When LiVSe2 [R-3m] (at 4 GPa) is calculated with DFT (PBE), the magnetic moment is 0.50 μB per atom.
When PbGeO4 [Cmmm] (on the lattice of TiGeO4) is calculated with DFT (PBE), the mean distance to the nearest neighbour is 1.866 Å and the mean distance from the Pb site to its 6 nearest neighbours is 2.059 Å.
When PbRu3O8 [C2/m] is calculated with DFT (PBE), the density of states within about 0.4 eV of the Fermi level is 0.595 states/eV per atom.
We ran r2SCAN+rVV10 on WGePt [I4mm] and found that its calculated band gap is 0.00 eV.
When Ru5Rh [P-3m1] (+1.2% biaxial strain in the (0001) plane) is calculated with DFT (PBE), the lattice constant a is 2.756 Å, the lattice constant c is 25.62 Å, the density is 11.99 g/cm³, the mean distance to the nearest neighbour is 2.648 Å, the shortest distance from Rh to its first shell of neighbours is 2.694 Å and the longest distance from Rh to its first shell of neighbours is 2.756 Å.
We ran DFT-LDA on IrInP [F-43m] (on the lattice of IrInAs) and found that its calculated band gap is 0.00 eV.
When rock-salt cesium chloride is calculated with DFT (PBEsol), the volume is 40.9 Å³ per atom. In the lab, CsCl (Fm-3m) shows a volume of 43.24 Å³/atom (diffraction).
We ran Buckingham (force field) on anatase TiO2 [I41/amd] (-1% biaxial strain in the (110) plane) and found that its lowest optical phonon at the zone centre (negative if imaginary) is 219.2 cm⁻¹.
We ran PBEsol+D3(BJ) on NaTl-type LiZn [Fd-3m] and found that its volume is 13.1 Å³ per atom. As measured, it has a volume of 15.14 Å³/atom (diffraction).
We ran DFT (PBE) on ScBiFe2O6 [P4/mmm] (remark: doubtful: it includes the strain energy of another functional's geometry) and found that its formation energy is -1.37 eV per atom.
We ran DFT (PBEsol) on Cu2InAlO4 [C2/m] and found that its elastic Debye temperature is 449.3 K.
We ran vdW-DF on Hf2ZrTi2N5 [I4/mmm] (remark: doubtful: it includes the strain energy of another functional's geometry) and found that its formation energy is -1.90 eV per atom.
We ran r2SCAN meta-GGA on ZrTaSiGe [Pmm2] and found that its density of states within about 0.2 eV of the Fermi level is 0.368 states/eV per atom.
We ran MACE-MPA-0 (machine-learned potential) on hexagonal cadmium selenide and found that its lowest optical phonon at the zone centre (negative if imaginary) is 34.81 cm⁻¹.
We ran DFT-LDA on L12 LuAl3 and found that its calculated band gap is 0.00 eV. As measured, it has a band gap of 0 eV (a metal, no gap).
When Co10NiIr [P3m1] is calculated with DFT (PBE), the density of states within about 0.4 eV of the Fermi level is 1.044 states/eV per atom, the spin polarisation near the Fermi level is -50.59 % and the largest spin moment on one atom is 1.720 μB.
We ran DFT (PBEsol) on Al2InGaO6 [R3] (-1.6% uniaxial strain along [11-20]) and found that its electron effective mass is 0.31 electron masses.
We ran DFT (PBEsol) on TaGa3 [I4/mmm] and found that its formation energy is -0.23 eV per atom.
We ran DFT (PBEsol) on AgZnH2 [P4/mmm] and found that its volume is 10.9 Å³ per atom.
When AlF3 [Pm-3m] (+1.5% biaxial strain in the (111) plane, other dimensions held) is calculated with DFT (PBEsol), the mean distance to the nearest neighbour is 1.822 Å, the shortest distance from Al to its first shell of neighbours is 1.822 Å and the longest distance from Al to its first shell of neighbours is 1.822 Å.
We ran DFT (PBE) on InGaTe2 [I222] (-3% biaxial strain in the (001) plane) (remark: without LO-TO splitting) and found that its highest zone-center phonon is 201 cm⁻¹.
We ran PBE+D3(BJ) on AsTaBr8 [P2/m] and found that its volume is 29.7 Å³ per atom.
When LiCH3Se3 [Pna21] is calculated with PBE+D3(BJ), the volume is 20.1 Å³ per atom.
When Cd2ZnCl6 [C2/m] (+0.8% biaxial strain in the (010) plane) is calculated with optB86b-vdW (remark: doubtful), the hole mass (harmonic mean over directions) is 1.984 m_e.